Calculated properties

With PBEsol, we obtain for δ′-NbN (P63/mmc) a bulk modulus of 343 GPa. When NbN (hexagonal epsilon-NbN, P63/mmc) is measured, the bulk modulus is 373.3 GPa (ceramic, 300 K, ultrasonic interferometry).
With PBEsol, we obtain for rock salt ZrN (#225) a bulk modulus of 270 GPa. Experimentally, it has a bulk modulus of 248 GPa.
With PBEsol, we obtain for ZnTe (F-43m) (-0.8% biaxial strain in the (001) plane) a bulk modulus of 54 GPa. As measured, unstrained ZnTe (cubic ZnS type, F-43m) has a bulk modulus of 51 GPa (mean cation polyhedral modulus, equals crystal's by symmetry).
With PBEsol, we obtain for ZnGeN<sub>2</sub> (#166) (under biaxial strain of -1% in the (0001) plane) a bulk modulus of 232 GPa.
Calculations on WAl<sub>5</sub> (#182) with PBEsol yield a bulk modulus of 133 GPa.
Calculations on Tl<sub>2</sub>Bi<sub>2</sub>TeSe<sub>3</sub> (#8) with PBEsol yield a bulk modulus of 39 GPa.
Calculations on delafossite CuAlO<sub>2</sub> (#166) (under an applied pressure of 6 GPa) with PBEsol yield a bulk modulus of 207 GPa. Experiment gives CuAlO2 (R-3m) a bulk modulus of 200 GPa (high-pressure X-ray diffraction).
With PBE, we obtain for KH (#225) a bulk modulus of 14 GPa. In the lab, KH (Fm-3m) shows a bulk modulus of 15.6 GPa (powder, high-pressure X-ray diffraction).
With PBEsol, we obtain for Li4ICl3 (Pm-3m) a bulk modulus of 30 GPa.
With PBEsol, we obtain for TiWC (#156) a bulk modulus of 257 GPa.
With PBEsol, we obtain for wurtzite BP (P63mc) (-2.4% biaxial strain in the (11-20) plane) a bulk modulus of 199 GPa. In the lab, unstrained BP (F-43m) shows a bulk modulus of 172 GPa.
With PBEsol, we obtain for zinc blende BN a bulk modulus of 386 GPa. Experimentally, BN (F-43m) has a bulk modulus of 382 GPa (zincblende, angle-dispersive XRD).
Calculations on Cd<sub>2</sub>HgSSe<sub>2</sub> (#119) with PBEsol yield a bulk modulus of 55 GPa.
With PET-OMAD-S (machine-learned potential), we obtain for TaAl<sub>2</sub> (#191) a bulk modulus of 138 GPa.
With PBEsol, we obtain for rutile GeO<sub>2</sub> (#136) (under biaxial strain of +0.5% in the (001) plane) a bulk modulus of 219 GPa. In experiments on unstrained GeO2 (rutile, P42/mnm), the bulk modulus is 257.6 GPa (ultrasonics).
With PBEsol, we obtain for cristobalite-type BPO<sub>4</sub> (#82) a bulk modulus of 57 GPa. In the lab, it shows a bulk modulus of 56 GPa (powder, high-pressure X-ray diffraction).